Simulation summary

Compound, Symmetry, System, Functional, Result, expt.
cubic Laves phase Ni2Y, -, -, DFT (PBEsol), DOS within ~0.2 eV of EF 0.493 states/eV per atom, -
intermetallic Co2PtNi, #123, -, EAM (force field), C44 91.06 GPa; polycrystalline Poisson's ratio ν (Hill average) 0.366; aggregate compressional wave velocity VP 4.571 km/s; polycrystalline transverse sound velocity 2.102 km/s; Debye temperature from elastic constants 310.4 K, -
Zr2HfSiO8, #119, using the Zr2TiSiO8 cell parameters, DFT (PBE), calculated smallest direct gap 4.620 eV, -
TiW, Cmmm, +1.2% shear strain between [010] and [100], DFT (PBEsol), DOS within ~0.2 eV of EF 1.355 states/eV per atom; average Fermi velocity 4.163 10⁵ m/s; total energy per atom referenced to zero strain 0.533 meV atom⁻¹; shearing stress 0.932 GPa, -
ZrSn4S8Se2, #156, +0.5% biaxial strain parallel to (0001), PBE+D3(BJ), electron band mass 0.59 m_0, -
zinc tin oxide (ZnSnO3), #161, -2.4% biaxial strain parallel to (0001), rigid-ion Morse (force field), volume 10.7 Å^3/atom, -
VMnZnAl9, P-6m2, -, SevenNet-0 (machine-learned potential), formation energy per atom -0.14 eV per atom, -
Na2KS3, Amm2, +2.25% uniaxial strain along [100], DFT (PBE), unit cell dimension a 5.769 Å; b-axis lattice constant 13.63 Å; unit cell dimension c 7.980 Å; density ρ 1.918 g/cm³; mean nearest-neighbor separation 2.564 Å; minimum distance from S to its nearest neighbors 2.141 Å, -
rhombohedral BiFeO3, -, +1.2% biaxial strain parallel to (0001), WC, electron band mass 3.20 m_0, -
titanium oxide (TiO), #194, -, DFT (PBEsol), density ρ 5.671 g/cm³; mean nearest-neighbor separation 2.136 Å; unit cell dimension a 2.748 Å; unit cell dimension c 5.719 Å; mean distance between the oxygen site and the 6 closest atoms 2.136 Å, "TiO (cubic NaCl type, Fm-3m): density 4.88 g/cm³"
ordered HgSe0.5Te0.5, #160, -, r2SCAN+rVV10, volume 31.8 Å^3/atom, -
In3GaN4, P-43m, +1.5% biaxial strain in the (001) plane, GFN1-xTB (tight binding), total energy per atom referenced to zero strain 2.407 meV atom⁻¹; mean in-plane normal stress in the tension-positive convention 1.594 GPa, -
lanthanum iron aluminum oxide (La2FeAlO6), #148, -1.5% [0001] uniaxial strain, DFT (PBEsol), volume 11.2 Å^3/atom, -
spinel Mg2GeO4, -, -, DFT-LDA, volume 9.9 Å^3/atom, volume 10.01 Å³/atom (diffraction)
tantalum titanium carbide (Ta5TiC6), #12, +3% biaxial strain parallel to (001), r2SCAN meta-GGA, maximum distance from Ti to its first-shell neighbors 2.250 Å; relative change in the (001) interplanar spacing -1.862 %, -
ordered Mg0.5Zn0.5O, #26, sheared by +3% between the [001] and [100] axes, vdW-DF, total energy per atom referenced to zero strain 1.571 meV atom⁻¹; shearing stress 1.360 GPa, -